First-principles data

formula, space group, system, experiment, method, remark, result
TiMo2Al, Ama2, -, -, PET-MAD-S 1.6 (machine-learned potential), -, E_form -0.30 eV per atom
Ca2Zn3O5, R3m, -, -, rigid-ion Morse (force field), -, volume per atom 14.2 A^3/atom
In7Sn2, P-31m, +0.8% biaxial strain in the (11-20) plane, -, PBEsol, -, wavenumber of the lowest-lying optical phonon at the Brillouin zone centre (negative if imaginary) 30.77 1/cm
Au2CuIn, I4/mmm, -, -, HSE06, without LO-TO splitting, highest phonon wavenumber at q = 0 (without LO–TO splitting) 153 1/cm
K2TiTeO6, Fm-3m, -, -, SevenNet-0 (machine-learned potential), -, polycrystalline shear modulus in the Voigt-Reuss-Hill approximation 101.6 GPa; E_Hill 246.8 GPa; c11 287.5 GPa; c12 72.73 GPa; c44 97.90 GPa; ν (Hill average) 0.215
AgAl, Pmma, -, AgAl (R-3m): volume 17.18 Å³/atom (diffraction), SOGGA, -, volume per atom 15.9 A^3/atom
CdZr3N, Pmmm, on the lattice of MgZr3N, -, PBEsol, -, mean density of states in a window of roughly ±0.2 eV centred on EF 0.656 states/eV per atom; direction-averaged Drude plasma frequency 3.304 eV; (ρλ)_avg over directions 17.68 10⁻¹⁶ Ω m²
CdZn3Se2Te2, Pm, -1.2% biaxial strain in the (010) plane, -, HSE06, -, calculated lowest direct bandgap 1.539 eV; elastic strain energy 2.384 meV per atom; average in-plane stress (tensile positive) -1.163 GPa